r2SCAN0 gives uranium disilicide [I41/amd] a formation energy per atom of -0.80 eV per atom. In experiments on it, the formation enthalpy is -131 kJ/mol (direct-reaction calorimetry). r²SCAN predicts that In4(P2S6)3 [P21/c] has a formation energy per atom of -0.49 eV per atom. AM05 gives chalcopyrite zinc tin diphosphide [I-42d] a compression modulus of 71 GPa. When it is measured, the bulk modulus is 69.4 GPa (chalcopyrite, 298 K). r2SCAN+D3 gives CrSb2 [Pnnm] (remark: D3 may have made this false) an a-axis lattice constant of 6.037 Å, a b-axis length of 6.893 Å and a lattice constant c of 3.289 Å. In the lab, it shows a = 6.027, b = 6.874, c = 3.272 Å (diffraction, on the paper's own axes). LDA predicts that niobium tin carbide MAX phase [P63/mmc] has a compression modulus of 187 GPa. In the lab, it shows a bulk modulus of 180 GPa (211 MAX phase, hexagonal, powder, 300 K, high-pressure synchrotron XRD in DAC). HSE06+D3 gives fluorite-type AuIn2 a V/N of 22.4 Å³ per atom. When AuIn2 (Fm-3m) is measured, the volume is 22.91 Å³/atom (diffraction). PBE0 gives α-tristrontium phosphate [R-3m] an elastic stiffness constant C33 of 186 GPa, an elastic stiffness constant C44 of 41.5 GPa and an elastic stiffness constant C66 of 41.5 GPa. RPBE gives hexagonal lanthanum oxysulphide an a-axis lattice constant of 4.101 Å and a lattice constant c of 7.028 Å. In experiments on it, a = 4.051, c = 6.943 Å (A-type rare earth oxide). an optimally tuned hybrid with spin-orbit coupling predicts that rock-salt RbF [Fm-3m] (on the r2SCAN structure) has a calculated band gap of 10.74 eV. Experimentally, it has a band gap of 10.3 eV (NaCl structure). LAK predicts that rock salt caesium fluoride has a compression modulus of 31 GPa. Measurements on CsF (Fm-3m) find a bulk modulus of 23.89 GPa (NaCl structure, 298 K, from single-crystal elastic constants). rev-vdW-DF2 predicts that nickelous sulfate [Cmcm] has a formation energy per atom of -1.18 eV per atom. In experiments on it, the formation enthalpy is -213 kcal/mol (298 K, dissociation pressure). HSEsol predicts that europium [Im-3m] has a compression modulus of 13 GPa. Experiment gives Eu (bcc, Im-3m) a bulk modulus of 8.3 GPa (300 K). BLYP gives zinc blende beryllium monosulfide [F-43m] a V/N of 15.0 Å³ per atom. HSE06+D3 predicts that tetragonal terbium(III) phosphate has an elastic stiffness constant C33 of 390 GPa, an elastic stiffness constant C44 of 77.0 GPa and an elastic stiffness constant C66 of 15.4 GPa. PBE0 predicts that L12 FePd3 has an a-axis lattice constant of 3.870 Å. When it is measured, a = 3.853 Å (AuCu3 type, partially ordered, 9% Pd on Fe sites, X-ray powder diffraction). r2SCAN+D4 gives A15 trivanadium silicide an a-axis lattice constant of 4.666 Å. Experimentally, it has a = 4.725 Å (cubic).